DFT results

the study of doping limits (r2SCAN, against HSE06's band edges) run on Sr4CaO5 [I4/m] finished: n-type pinning energy below the CBM = -0.06 eV, p-type doping limit relative to the valence band maximum = 0.26 eV
r2SCAN+rVV10, without spin-orbit coupling, averaged at 300 K, over all directions run on CdGeAsP [I212121] finished: average effective mass of holes = 0.29 m_e
r2SCAN run on LaAg2Ga3 [P6/mmm], (10-10) surface plane finished: E_surf = 0.81 J/m^2
r2SCAN+rVV10 run on HfCd7In16Ge8As32 [I-42m], (1 0 1) surface plane finished: E_surf = 0.86 J/m^2
optB88-vdW run on MnTiSe4 [P2/m] finished: calculated electronic band gap = 0.00 eV
r2SCAN0 run on Ca8Pt7VF48 [R-3] finished: mean atomic volume = 14.9 A^3/atom
r2SCAN run on NaW2O6 [Fm-3m] finished: ρ = 7.18 g/cc, decomposition energy ΔEd (compound minus competing phases) = 2 meV/atom, cohesive energy Ec = 6.12 eV atom⁻¹, total density of states (TDOS) at EF = 0.15 per eV per atom
r2SCAN+rVV10 run on ZnPdF6 [R-3], (01-12) surface finished: electron affinity (semilocal DFT) = 7.46 eV, depth of the valence band maximum below the vacuum level in semilocal DFT = 9.66 eV
r2SCAN run on Sr2NiRh [Amm2] finished: largest local moment = 0.49 μB, spontaneous magnetization = 0.00 T, Fermi-level spin polarization magnitude = 0.00 %, energy gain of the FM state over the most stable alternative spin configuration = -7 meV per magnetic atom
r2SCAN run on Ho2Ni3Ir [R-3m] finished: formation energy from the elements = -0.61 eV atom⁻¹
r2SCAN+rVV10 run on hafnium disulfide [R-3m] finished: calculated electronic band gap = 1.42 eV [measured: HfS2 (1T layered, P-3m1): band gap = 2.0 eV]
r2SCAN run on Sc8MgC5 [C2/m] finished: shear modulus of elasticity = 60 GPa, elastic modulus (E) = 147 GPa
r2SCAN run on wadsleyite (Mg2SiO4) [Imma], interstitial Fe finished: Fe binding energy (one added atom) = -7.51 eV, V(host + one Fe atom) − V(host) = 15.1 Å³, total magnetic moment of the cell with one extra Fe atom relative to the pristine cell = 2 μB
PBEsol run on Ni2VAl [Fm-3m], (110) surface, no spin finished: E_surf = 2.17 J/m^2
r2SCAN+U run on MgFeGaO4 [Imma], (1 1 0) surface plane finished: E_surf = 1.24 J/m^2
r2SCAN run on KCu2S3 [Cmcm] finished: formation energy from the elements = -0.56 eV atom⁻¹
r2SCAN run on Pd2AgBi [Fm-3m] finished: ρ = 12.10 g/cc, decomposition energy ΔEd (compound minus competing phases) = 17 meV/atom, cohesive energy Ec = 3.53 eV atom⁻¹, total density of states (TDOS) at EF = 0.34 per eV per atom
r2SCAN run on Ti2AuBe2 [P4/mbm], (0 0 1) surface plane finished: E_surf = 2.39 J/m^2
r2SCAN run on Ta3Ru3Pt2 [Pmmm] finished: incompressibility = 278 GPa
r2SCAN run on osmium monosilicide [Pm-3m] finished: shear modulus of elasticity = 147 GPa, elastic modulus (E) = 383 GPa
PBEsol run on YTa3N6 [P21/m] finished: mean atomic volume = 11.2 A^3/atom
HSE06 run on LiCaSb [Pnma] finished: calculated Eg (direct) = 1.17 eV
r2SCAN run on CsTi4S8 [R-3m] finished: shear modulus of elasticity = 16 GPa, elastic modulus (E) = 39 GPa
r2SCAN run on Rb2AlF5 [P4/mmm] finished: calculated electronic band gap = 7.15 eV
band alignment in G0W0 (on r2SCAN's bands) run on MgCd2ZnTe4 [I-4], (1 1 0) surface plane finished: G₀W₀ ionisation potential (IP) = 6.51 eV, G0W0 electron affinity = 4.16 eV, E_CBM − E(H⁺/H₂) at pH 7 (G0W0, vacuum energy scale) = -0.13 eV, G0W0 driving force for oxygen evolution at pH 7 = 1.26 eV, limiting overpotential available for splitting neutral water at the most stable facet from one-shot GW = -0.13 eV
r2SCAN+rVV10 run on Ag2BeSiTe4 [I-4] finished: ρ = 5.74 g/cc, decomposition energy ΔEd (compound minus competing phases) = 4 meV/atom, cohesive energy Ec = 3.31 eV atom⁻¹
r2SCAN run on YSO [C2/c], elements: metals finished: minimum anti-site pair energy = 3.93 eV
r2SCAN+rVV10 run on Ag2HgSnSe2S2 [C2] finished: mean atomic volume = 25.7 A^3/atom
r2SCAN run on SrAu2O4 [I41/a] finished: incompressibility = 109 GPa
r2SCAN run on TiMo4 [R-3m] finished: magnetic moment per atom = 0.00 μ_B/atom
r2SCAN run on Ta4VSi3 [I4/mcm], (1 0 1) surface plane finished: E_surf = 2.50 J/m^2
r2SCANh run on Sn7GeO16 [Immm], no spin finished: formation energy from the elements = -1.84 eV atom⁻¹